- Si5C4Ge (P1): RPBE calculated Eg 0.0 eV
- TiNiSi₂ (Pmn2₁, orthorhombic), (100) facet, slab thickness = 7.6 Å: r2SCAN+rVV10 calculated Eg 0.0 eV
- Y₂ScInN₄ (C2/m, monoclinic): GGA-PBE calculated Eg 0.9 eV
- Si₂CGe (P6₃mc, hexagonal), (112̄0) facet, slab thickness = 8.6 Å: optB88-vdW (remark: doubtful: the gap is so narrow that the bands may be crossed or inverted) calculated Eg 0.1 eV
- ZrOSe (P4/nmm, tetragonal), (100) facet, slab thickness = 5.5 Å: HSE06@PBE calculated Eg 1.8 eV
- Ba₂SnPbZr₄O₁₂ (Amm2, orthorhombic): WC calculated Eg 2.8 eV
- BaFe₂S₄ (I4/m, tetragonal), (100) facet, slab thickness = 3.6 Å: r2SCAN+rVV10 (remark: doubtful) calculated Eg 0.0 eV
- ScInNb₂S₄Se₄ (Cm, monoclinic): rev-vdW-DF2 calculated Eg 0.0 eV
- CdCl₂ (R3̄m, rhombohedral): LDA calculated Eg 3.3 eV [measured: band gap 6.4 eV (single crystal, near-normal-incidence reflectance)]
- CdHgSTe (R3m, rhombohedral), (112̄0) facet, slab thickness = 4.4 Å: LDA calculated Eg 1.8 eV
- MgZnSi₂N₄ (Pc, monoclinic): HSE06@PBE calculated Eg 5.0 eV
- Cu₂SnBi (P6̄m2, hexagonal), (112̄0) facet, slab thickness = 6.4 Å: optB88-vdW calculated Eg 0.0 eV
- SiH (P3̄m1, trigonal), two-dimensional crystal, 1L nanosheet: LDA calculated Eg 2.1 eV
- InGaNAs (P3m1, trigonal), (112̄0) facet, slab thickness = 5.4 Å: r2SCAN+D3(BJ) calculated Eg 0.4 eV
- CsLiAu₂S₂ (C2/m, monoclinic): rev-vdW-DF2 calculated Eg 2.0 eV
- Bi₃Sb₃Se₄Te₅ (Cm, monoclinic), two-dimensional crystal, 1L nanosheet: rVV10 calculated Eg 0.7 eV